Calculated properties

Within RPA@r2SCAN, rock-salt GaN (space group No. 225) is found to have a formation energy from the elements of -0.16 eV atom⁻¹. When GaN (P63mc) is measured, the formation enthalpy is -0.817 eV/atom (standard heat of formation extracted from N2 equilibrium pressure curve, equilibrium N2 pressure).
Within AM05, LaYAuZn (space group No. 216) is found to have a formation energy from the elements of -0.44 eV atom⁻¹.
Within PET-OMat-S (machine-learned potential), Rh5Sb3 (space group No. 65) is found to have a formation energy from the elements of -0.24 eV atom⁻¹.
CsCdCl3 (space group No. 194) was studied in PBEsol, where its formation energy from the elements equals -1.56 eV atom⁻¹. Experiment gives CsCdCl3 (6-layer polytype, P63/mmc) a formation enthalpy of -873 kJ/mol (powder, 298.1 K, solution calorimetry).
Within LDA, Ga5N2As3 (space group No. 44) (remark: doubtful: it includes the strain energy of another functional's geometry) is found to have a formation energy from the elements of -0.30 eV atom⁻¹.
Within PBEsol, LaSc3Se4O4 (space group No. 5) is found to have a formation energy from the elements of -2.43 eV atom⁻¹.
Within PET-OMat-S (machine-learned potential), WTiSi4 (space group No. 129) is found to have a formation energy from the elements of -0.36 eV atom⁻¹.
Within optB88-vdW, ZrHfRu2 (space group Fm-3m) is found to have a formation energy from the elements of -0.77 eV atom⁻¹.
MgCd2ZnO4 (space group No. 6) was studied in HSE06, where its formation energy from the elements equals -1.56 eV atom⁻¹.
Within PBEsol, YAu2Tl (space group No. 225) is found to have a formation energy from the elements of -0.59 eV atom⁻¹.
Mg3Sc2O6 (space group No. 160) was studied in LDA (remark: doubtful: it includes the strain energy of another functional's geometry), where its formation energy from the elements equals -3.36 eV atom⁻¹.
AgInSe2 (space group No. 166) was studied in PBEsol+D3(BJ), where its formation energy from the elements equals -0.32 eV atom⁻¹. When AgInSe2 (I-42d) is measured, the formation enthalpy is -241.8 kJ/mol, or -0.6265 eV/atom.